Calculated properties

Calculations on Ba2ZrSnO6 (Fm-3m) (+2% biaxial strain parallel to (001)) with GGA-PBE yield a density of 6.289 g cm⁻³, an average distance from each atom to its closest neighbor of 2.286 angstrom, a shortest Zr–X distance (X in the first shell) of 2.087 angstrom, a first-shell Zr bond distance (max.) of 2.145 angstrom and an out-of-plane strain normal to (001) of -1.169 %.
Calculations on Sc4AlGaN6 (P4/nmm) (-1.5% biaxial strain in the (100) plane) with PET-OMAD-S (machine-learned potential) yield an atomic volume of 10.3 Å3/atom.
With GGA-PBEsol, we obtain for In3Ga3N4Sb2 (Cm) a lattice constant a of 12.76 angstrom, a length of lattice vector b of 3.469 angstrom, a lattice parameter c of 10.24 angstrom, a density of 6.653 g cm⁻³, an average distance from each atom to its closest neighbor of 2.132 angstrom and a lattice parameter β (conventional cell) of 110.0 °.
With rev-vdW-DF2, we obtain for Ge2SbAsTe5 (P3m1) (+0.5% biaxial strain in the (0001) plane) a strain energy E_s of 0.359 meV per atom and an average in-plane stress (σ_xx + σ_yy)/2 (tensile > 0) of 0.411 GPa.
With GGA-PBE, we obtain for trirutile-type magnesium ditantalate (+1.6% axial strain along [001] at fixed cross-section) a hole conductivity effective mass (directional harmonic mean) of 1.833 m_0.
With GGA-PBEsol, we obtain for GeSi2 (Cm) (remark: doubtful: the gap is so narrow that the bands may be inverted) a hole conductivity effective mass (directional harmonic mean) of 0.241 m_0.
With GLLB-SC, we obtain for ordered AlAs0.5Sb0.5 (Pmn2_1) (-4.5% axial strain along [010] at fixed cross-section) (remark: doubtful) a hole conductivity effective mass (directional harmonic mean) of 0.336 m_0.
Calculations on ordered Ga0.6Al0.4P0.6As0.4 (R3m) with LDA yield a formation energy from the elements of -0.43 eV/atom.
With r²SCAN, we obtain for NaNbSe2 (P6_3/mmc) (+1.2% biaxial strain parallel to (0001)) a hole conductivity effective mass (directional harmonic mean) of 0.707 m_0.
Calculations on InAlO3 (R32) (-2.4% biaxial strain parallel to (10-10)) with GGA-PBE yield a strain energy E_s of 12.86 meV per atom and an average in-plane stress (σ_xx + σ_yy)/2 (tensile > 0) of -7.807 GPa.
Calculations on CdSiBi2 (P-4m2) with GGA-PBE (remark: doubtful) yield a mean Fermi speed of 5.345 10⁵ m/s.
Calculations on calcium iridate (Cmcm) (+0.5% biaxial strain parallel to (001)) with GGA-PBE yield a magnetic moment per atom of 0.15 μB per atom. Measurements on unstrained CaIrO3 (Cmcm) find a saturation moment per atom of 0.008 μB (polycrystal, 5 K, SQUID magnetometry).
Calculations on rock-salt YS (Fm-3m) (at 2 GPa) with GGA-PBE yield an electronic DOS in a window of about ±0.2 eV centered on the Fermi energy of 0.449 states/eV per atom, a mean Fermi speed of 8.824 10⁵ m/s, a polarization-averaged intraband plasma energy of 7.044 eV and a (ρλ)_avg over directions of 9.668 10⁻¹⁶ Ω m².
With GGA-PBEsol, we obtain for D022 NbPd3 (I4/mmm) (-1.2% biaxial strain parallel to (100)) an electronic DOS in a window of about ±0.2 eV centered on the Fermi energy of 0.463 states/eV per atom, a mean Fermi speed of 4.588 10⁵ m/s, a strain energy E_s of 4.070 meV per atom and an average in-plane stress (σ_xx + σ_yy)/2 (tensile > 0) of -3.538 GPa.
With GGA-PBE, we obtain for ordered Sn0.375Ge0.625 (Pm) (-0.5% biaxial strain parallel to (001)) an electronic DOS in a window of about ±0.2 eV centered on the Fermi energy of 0.107 states/eV per atom.
With r²SCAN, we obtain for HfNb3O8 (Immm) (+1.2% biaxial strain parallel to (010)) a lattice constant a of 6.129 angstrom, a length of lattice vector b of 6.773 angstrom, a lattice parameter c of 7.049 angstrom, a density of 6.642 g cm⁻³, an average distance from each atom to its closest neighbor of 2.033 angstrom and a shortest O–X distance (X in the first shell) of 1.980 angstrom.
With LAK, we obtain for 2H-tungsten(IV) sulfide (P6_3/mmc) (uniaxial strain ∥ [11-20]: -2.25%) a theoretical lowest direct band-gap energy E_dir of 2.097 eV. When unstrained WS2 (P63/mmc) is measured, the smallest direct gap is 2.0 eV (300 K, A exciton transition energy, exciton binding not added).
With HSE, we obtain for mercury oxide (R3m) a theoretical energy gap of 0.00 eV. Measurements on HgO (Pnma) find a band gap of 2.2 eV.
With GGA-PBEsol, we obtain for ordered In0.25Ga0.25Al0.5P (Cm) (-3% biaxial strain parallel to (001)) a m_e* of 0.34 m_0.
Calculations on CaCuP (P6_3/mmc) with vdW-DF-cx yield an electronic DOS in a window of about ±0.2 eV centered on the Fermi energy of 0.143 states/eV per atom.
With GGA-PBEsol, we obtain for an ultrathin sheet of Ni2PClBr2 (in-plane uniaxial ε = +3%, ⊥ shortest lattice translation, other dimensions kept constant) (remark: doubtful) a strain energy E_s of 3.723 meV per atom.
Calculations on Mg2CdWSe6 (Imm2) with PET-OMAD-S (machine-learned potential) yield an atomic volume of 29.4 Å3/atom.
Calculations on Be3Cd2Zn2Se7 (R3m) with GGA-PBEsol yield an atomic volume of 21.5 Å3/atom.
With GGA-PBEsol, we obtain for AlBN2 (P3m1) (-3% biaxial strain parallel to (0001)) a strain energy E_s of 29.59 meV per atom and an average in-plane stress (σ_xx + σ_yy)/2 (tensile > 0) of -20.18 GPa.
Calculations on AlCu (Pm-3m) (at 4 GPa) with LDA yield an electronic DOS in a window of about ±0.2 eV centered on the Fermi energy of 0.324 states/eV per atom.
Calculations on silicon(IV) oxide (Ama2) (-2% biaxial strain parallel to (100)) with GGA-PBEsol yield a m_e* of 0.55 m_0. When SiO2 (amorphous) is measured, the electron mass is 0.5 m_e (film, tunnelling effective mass, thermally grown thin oxide, Fowler-Nordheim tunnelling).
With GGA-PBEsol, we obtain for Nb3Pb (Pm-3m) a density of 10.86 g cm⁻³, an average distance from each atom to its closest neighbor of 2.973 angstrom, a lattice constant a of 4.204 angstrom and a mean bond length between the Pb site and its 12 nearest neighbours of 2.973 angstrom.
With PBE+D3(BJ), we obtain for ordered W0.5Mo0.5S0.5Se1.5 (P3m1) (-2% biaxial strain parallel to (0001)) a strain energy E_s of 12.41 meV per atom and an average in-plane stress (σ_xx + σ_yy)/2 (tensile > 0) of -5.244 GPa.
With GGA-PBE, we obtain for ordered CdSe0.25Te0.75 (P-4m2) a theoretical lowest direct band-gap energy E_dir of 0.626 eV.
With HSE06@PBE, we obtain for PbCdSSe (P3m1) (on the lattice of PbZnSSe) a theoretical energy gap of 0.50 eV.
With GGA-PBEsol, we obtain for Hg2MgSeTe2 (I-4m2) a formation energy from the elements of -0.37 eV/atom.
Calculations on Co3ZnSi5 (P3m1) (+1.2% biaxial strain parallel to (0001)) with PET-OMAD-S (machine-learned potential) yield an atomic volume of 13.0 Å3/atom.